Calculated properties

| compound | space group | system | lab value | theory | remark | result |
|---|---|---|---|---|---|---|
| CdTiO3 | Cmc21 | on the lattice of ZnTiO3 | unstrained CdTiO3 (Pnma): band gap 2.8 eV (powder, diffuse reflectance) | WC | - | calculated E_g (direct) 2.281 eV |
| Hg3ZnSTe3 | R3m | -1.2% isotropic strain within the (11-20) plane | - | HISS | - | calculated E_g (direct) 0.817 eV; energy difference ΔE with respect to the unstrained lattice 2.334 meV atom⁻¹; mean biaxial stress (tension positive) -1.009 GPa |
| In3Al2P5 (indium aluminum phosphide) | I-4m2 | - | - | GFN1-xTB (tight binding) | without LO-TO splitting | maximum zone-center phonon frequency (no LO-TO splitting) 376 cm-1 |
| barium digermanide | P-3m1 | lattice parameters set to BaSi2 values | - | DFT-HSE06 | - | lowest q = 0 optical phonon frequency ν_opt (minus sign if imaginary) 111.8 cm-1 |
| MgZnS2 | I-42d | at 4 GPa | - | DFT-r2SCAN | - | volumetric strain -5.104 % |
| LiCu2VSeS3 | Cm | - | - | PET-OMat-S (machine-learned potential) | - | v_t (polycrystal) 2.029 km s⁻¹; Debye temperature from elastic constants 239.4 K |
| aluminum antimonide | - | -1% isotropic strain within the (111) plane | unstrained AlSb (F-43m): band gap 1.6 eV (300 K) | DFT-HSE06 | - | calculated band gap 1.70 eV |
| cobalt monoboride | Pnma | +1.6% isotropic strain within the (001) plane | - | MACE-MPA-0 (machine-learned potential) | - | lowest q = 0 optical phonon frequency ν_opt (minus sign if imaginary) 159.2 cm-1 |
| barium trisulfide | Aea2 | uniaxially strained by +2.4% along [010] | - | OFR2 | - | energy difference ΔE with respect to the unstrained lattice 1.514 meV atom⁻¹; uniaxial stress (+ tensile, − compressive) 0.797 GPa |
| MgVAsO2F8 | Cm | - | - | DD-RSH-CAM | - | calculated E_g (direct) 8.046 eV |
| PtCuAl2 | Fm-3m | - | - | GAM | - | bulk elastic modulus 150 GPa |
| gahnite (zinc aluminate) | - | uniaxially strained by -0.75% along [110] | - | WC | - | energy difference ΔE with respect to the unstrained lattice 0.449 meV atom⁻¹; uniaxial stress (+ tensile, − compressive) -2.046 GPa |
| HgGaBr4 (mercury gallium bromide) | P-1 | - | - | rVV10 | - | mean atomic volume 31.3 Å³/atom |
| K2NaPO4 | I-4 | lattice parameters set to K2NaSbO4 values | - | DFT-HSE06 | - | calculated band gap 4.97 eV |
| titanium monoselenide | P6_3/mmc | uniaxially strained by +0.5% along [0001] | - | DFT-r2SCAN | - | calculated band gap 0.00 eV |
| OsPSb | Pmn21 | on the lattice of OsAsSb | - | DFT-HSE06 | - | calculated band gap 0.90 eV |